Computed values

Crystal & Space group & Case & measured & Functional & Remark & Calculated band gap [eV] \\
\hline
Cu2 O3 Si1 & Cmc21 & - & - & HSE06+D3(BJ) & - & 2.87 \\
Ga1 Ir1 Ru1 V1 & F-43m & 1.5 GPa & - & PBEsol+DMFT & - & 0.00 \\
Be1 Cd2 Pb1 S4 & I-42m & - & - & HSE06 & - & 1.72 \\
H1 Mo2 & C2/m & in the V2H lattice & - & HSEsol & - & 0.00 \\
NaSbTe2 & C2/m & - & NaSbTe2 (alloy, Fm-3m): band gap = 0.47 eV & HSE06 & - & 1.15 \\
Cd2Fe3Si & R-3m & +2.4% biaxial strain in the (0001) plane & - & r²SCAN+SOC & - & 0.00 \\
Ag1 N1 Ru1 Sr2 & P4/mmm & - & - & HSE03 & - & 0.00 \\
ordered ReS1.25Se0.75 & Cm & - & - & HISS+SOC & - & 0.00 \\
ordered Ga0.5Al0.5N & R3m & biaxial ε∥ = +2%, (0001) plane & - & WC & - & 2.50 \\
ordered Hg0.5Zn0.5Se0.5S0.5 & Cc & +2.4% [010] uniaxial strain & - & WC & doubtful: the gap is so narrow that the bands may be crossed or inverted & 0.10 \\
C1 N1 Na1 O1 & R3m & - & - & r2SCAN & - & 5.00 \\
Ag1 Cl6 Cs2 Tl1 & Fm-3m & - & band gap = 2.0 eV & r²SCANh & - & 0.83 \\
Ba3 Fe1 Nb2 O9 & P-3m1 & - & - & MS0 & - & 0.00 \\
Bi1 Rh1 Zr1 & F-43m & biaxial ε∥ = -2%, (001) plane & - & PBEsol+DMFT & - & 0.91 \\
Hf2PdN & R-3m & - & - & HSE06 & - & 0.00 \\
MgCN2 & R-3m & +0.5% uniaxial strain along [0001] & - & HSE06 & - & 5.08 \\
CaCdSn2O6 & Imm2 & - & - & HSEsol+SOC & - & 3.07 \\
Li1 O4 Tl1 Zn3 & Cm & in the TlLiCd3O4 lattice & - & r2SCAN & doubtful: a control may not isolate what it is meant to, or may not be quite as described & 2.25 \\
MgZn2Cl6 & C2/m & - & - & TASK & - & 6.34 \\
H6 Na1 Os1 Y1 & F-43m & 8 GPa & - & HSE06 & - & 4.26 \\
CoAuSn4 & P4/mmm & - & - & HSE03 & - & 0.00 \\
Ba1 Bi1 O6 Sr1 V1 & R3 & in the BaSrBiSbO6 lattice & - & LC-ωPBE & - & 8.12 \\
montroydite (HgO) & Pnma & biaxial ε∥ = +1%, (001) plane & unstrained HgO (montroydite, Pnma): band gap = 1.9 eV & rVV10 & - & 1.04 \\
A15 Nb3Ge & Pm-3n & -0.75% uniaxial strain along [110] & unstrained Nb3Ge (A15, Pm-3n): band gap = 0 eV (a metal, no gap) & r²SCAN+SOC & - & 0.00 \\
La1 Ni1 & R-3m & - & La1 Ni1 (Cmcm): band gap = 0 eV (a metal, no gap) & HSE06 & - & 0.00 \\
Ga1 In2 N3 & P-3m1 & -1.5% [0001] uniaxial strain & - & HSE06 & - & 1.53 \\
KSrRhH6 & F-43m & +2% biaxial strain in the (110) plane & - & RS-DDH & - & 5.36 \\
Ruddlesden-Popper Ba2ZrO4 & - & +2% strain along the [100] axis, no transverse cell relaxation & - & DD-RSH-CAM & - & 5.76 \\
CuPt-ordered GaAlAs2 & R3m & -0.75% biaxial strain in the (0001) plane & - & HSE12s & - & 1.93 \\
ordered In0.5Al0.5As0.5Sb0.5 & Pmmn & - & - & HSEsol & - & 0.00 \\
zincblende CdSe & - & biaxial ε∥ = +2.4%, (110) plane & unstrained CdSe (zincblende, F-43m): band gap = 1.7 eV (300 K) & AM05 & - & 0.34 \\
C1 Ge1 Si1 & P3m1 & 9 GPa & - & r²SCAN+SOC & - & 0.00 \\